{"compound": "HfSn2S5Se", "space_group": "P3m1, #156", "method": "r²SCAN+D3(BJ)", "calculated band gap [eV]": 1.07}
{"compound": "Al5Ga3", "space_group": "C2/m", "method": "DFT (PBEsol)", "remark": "doubtful", "a-axis lattice constant [angstrom]": 10.06}
{"compound": "TaW", "space_group": "Cmmm, #65", "system": "uniaxial [010] strain of -1.5%", "method": "DFT (r2SCAN)", "average volume per atom [Å3/atom]": 16.8}
{"compound": "AlSbO3", "space_group": "Pm-3m, #221", "method": "MACE-MPA-0 (machine-learned potential)", "bulk modulus K [GPa]": 188}
{"compound": "SnGeF2I2", "space_group": "R-3m, #166", "method": "rev-vdW-DF2", "E_form [eV atom⁻¹]": -1.27}
{"compound": "CrSBr", "space_group": "Pmmn, #59", "system": "in the ferromagnetic phase", "method": "LDA+U", "calculated band gap [eV]": 0.85, "expt.": "CrSBr (Pmmn): optical gap 1.34 eV (295 K, exciton resonance from polarised reflectance)"}
{"compound": "Ta", "space_group": "Im-3m, #229", "method": "DFT (PBEsol)", "single-crystal elastic constant C44 [GPa]": 77.15, "expt.": "C44 82.5 GPa (at 25 °C, by ultrasonic pulse superposition, on a single crystal)"}
{"compound": "PtS2", "system": "sheet", "method": "DFT (r2SCAN)", "ionization energy [eV]": 6.66}